Ca2 Pb1 [Pnma, #62] by PBEsol+D3(BJ) (remark: doubtful: it includes the strain energy of another functional's geometry) → ΔHf -0.59 eV/atom; vs lab value: formation enthalpy = -215.48 kJ/mol (298 K)
Mo1 Pd2 [Cmcm, #63] by DFT-LDA (remark: doubtful: it includes the strain energy of another functional's geometry) → ΔHf -0.13 eV/atom
As1 Au1 Pd1 Sb1 Sr1 [P4/nmm, #129] by HSE06 hybrid DFT (remark: doubtful: it includes the strain energy of another functional's geometry) → ΔHf -0.73 eV/atom
TaIr [Pm-3m] by r2SCAN meta-GGA → ΔHf -0.30 eV/atom
Ag9Pt [Pmmm] by r2SCAN+SOC → ΔHf 0.00 eV/atom
BaRh2Bi2 [I4/mmm] by DFT (PBEsol) → ΔHf -0.39 eV/atom
Co2 Mn3 Ni2 Pt1 [Fmm2, #42] by DFT (PBEsol) (remark: doubtful) → ΔHf -0.03 eV/atom
Co1 Ni1 Pd1 Si6 [Imm2, #44] by MACE-MPA-0 (machine-learned potential) → ΔHf -0.34 eV/atom
Au5Li4 [I4/mmm] by DFT-LDA (remark: doubtful: it includes the strain energy of another functional's geometry) → ΔHf -0.44 eV/atom
Ir1 Li4 O4 [I4/m, #87] by SevenNet-l3i5 (machine-learned potential) (remark: not the ground state) → ΔHf -1.51 eV/atom
Cu1 In1 S2 [R-3m, #166] by DFT-LDA → ΔHf -0.43 eV/atom; vs lab value: Cu1 In1 S2 (I-42d): formation enthalpy = -221.7 kJ/mol
Ca3 Co2 O6 [R-3c, #167] by DFT (PBEsol) → ΔHf -2.18 eV/atom